Crystal  Symmetry  experiment  Functional  Remark  Result
SrIn5Al  P4/mmm  -  r²SCAN  -  shear modulus μ 18.3 GPa; Young's modulus (Y) 47.9 GPa; Poisson's ratio ν 0.31; density 6.10 g/cm³; bulk modulus 41.9 GPa; A^U 0.05
AgTeSe  R3m  -  r2SCAN+rVV10  -  electric field gradient Vzz at Ag -0.59 ×10²¹ V/m²; (Vxx − Vyy)/Vzz at the Ag site 0.00; electric field gradient Vzz at Te 53.7 ×10²¹ V/m²; (Vxx − Vyy)/Vzz at the Te site 0.00; electric field gradient Vzz at Se 32.4 ×10²¹ V/m²; (Vxx − Vyy)/Vzz at the Se site 0.00
CaPtSi3  I4mm  Debye temperature = 370 K (polycrystal, calorimetric, T^3 term of low-temperature specific heat)  r²SCAN  metallic, and in good metals electrons carry most of the heat  electronic thermal conductivity LσT at 300 K (Wiedemann–Franz) 31 W/m-K; bulk/shear modulus ratio 2.30; longitudinal sound velocity 5.42 km/s; vt 2.84 km/s; Debye sound velocity vD 3.18 km/s; ΘD 364 K; theoretical minimum κL 0.91 W/m-K
La2PdGa3Al4  P-4m2  -  r²SCAN  -  Pd NQCC (absolute value) 89.3 MHz; position of the highest-frequency peak in the palladium NQR spectrum 26.8 MHz